Experiment gives KY(TeO3)2 (Pnma) a volume of 17.39 Å³/atom (298 K, diffraction). r²SCAN predicts that orthorhombic KY(TeO3)2 (Pnma) has a volume of 18 Å³/atom.

GGA-PBE gives Ta2NiS5 (Cmcm) a volume of 23 Å³/atom.

Measurements on Y2SiO5 (C2/c) find a volume of 13.83 Å³/atom (diffraction). PBE+D3 gives X2-yttrium monosilicate a volume of 13 Å³/atom.

As measured, CdSO4 (Pmn21) has a volume of 12.12 Å³/atom (diffraction). GGA-PBE predicts that α-cadmium(II) sulfate (Pmn2_1) has a volume of 13 Å³/atom.

As measured, Cr2N (P-31m) has a volume of 9.97 Å³/atom (diffraction). r²SCAN gives Cr2N (P-31m) a volume of 10 Å³/atom.

Experiment gives Mn3Al2Si3O12 (Ia-3d) a volume of 9.79 Å³/atom (261 K, diffraction). optB88-vdW gives spessartine garnet Mn3Al2Si3O12 a volume of 10 Å³/atom.

Experiment gives Bi2S3 (Pnma) a volume of 25.36 Å³/atom (diffraction). vdW-DF2 gives orthorhombic bismuth trisulfide a volume of 29 Å³/atom.

Experiment gives Cu2NiSn (Fm-3m) a volume of 13.26 Å³/atom (diffraction). r2SCANh gives L21 Cu2NiSn a volume of 13 Å³/atom.

revPBE+D3 gives CdSc2S4 thiospinel a volume of 22 Å³/atom.

vdW-DF2 gives cadmium ferrite (CdFe2O4) a volume of 13 Å³/atom.

In experiments on MoO3 (Pnma), the volume is 12.69 Å³/atom (diffraction). RPBE gives alpha-molybdic oxide (Pnma) (remark: it relaxed far from the starting structure) a volume of 17 Å³/atom.

In experiments on Pt5Se4 (P21/c), the volume is 18.35 Å³/atom (diffraction). BEEF-vdW predicts that luberoite (Pt5Se4) has a volume of 20 Å³/atom.

Experiment gives Ni2B (I4/mcm) a volume of 8.82 Å³/atom (diffraction). AM05 predicts that tetragonal dinickel boride (Ni2B) (I4/mcm) has a volume of 8 Å³/atom.

In the lab, CuB2O4 (I-42d) shows a volume of 8.82 Å³/atom (diffraction). revPBE+D3 gives CuB2O4 (I-42d) a volume of 9 Å³/atom.

In experiments on Na2CdGe2S6 (Cc), the volume is 23.93 Å³/atom (293 K, diffraction). GGA-PBE gives monoclinic Na2CdGe2S6 (Cc) a volume of 25 Å³/atom.

Experiment gives Ba4Au3Ge20 (Pm-3n) a volume of 23.32 Å³/atom (diffraction). r2SCAN+D4 gives Ba4Au3Ge20 (Pm-3n) a volume of 23 Å³/atom.

Experimentally, U3Si (I4/mcm) has a volume of 19.77 Å³/atom (diffraction). GGA-PBEsol predicts that tetragonal triuranium silicide has a volume of 18 Å³/atom.

Experimentally, TlCr5Se8 (C2/m) has a volume of 20.76 Å³/atom (diffraction). vdW-DF2 predicts that monoclinic TlCr5Se8 (C2/m) has a volume of 24 Å³/atom.

In experiments on ScAu (Pm-3m), the volume is 19.14 Å³/atom (diffraction). HSEsol predicts that CsCl-type ScAu has a volume of 19 Å³/atom.

In experiments on TiRh (P4/mmm), the volume is 14.60 Å³/atom (diffraction). LDA predicts that L10 TiRh has a volume of 14 Å³/atom.

In experiments on ThS2 (Pnma), the volume is 22.29 Å³/atom (diffraction). rVV10 predicts that cotunnite-type thorium disulphide has a volume of 23 Å³/atom.

r²SCAN gives hafnium tin carbide MAX phase a volume of 17 Å³/atom.

In the lab, KPb2Cl5 (P21/c) shows a volume of 27.44 Å³/atom (diffraction). r2SCAN+D3 predicts that monoclinic potassium lead chloride (KPb2Cl5) (P2_1/c) (remark: it relaxed far from the starting structure) has a volume of 27 Å³/atom.

r2SCANh gives Ni2TiAl (Fm-3m) a volume of 12 Å³/atom.